DFT results

## Ir$_{3}$Co$_{4}$Ni in P4mm, on the lattice of Ir3Co4Pt
r²SCAN results
net spin moment: 1.5 μB/atom

## Sb2S3 in P21/m
r²SCAN results
compression modulus: 19 GPa
experiment: Sb2S3 (Pnma): bulk modulus = 26.9 GPa (pressure-volume equation of state)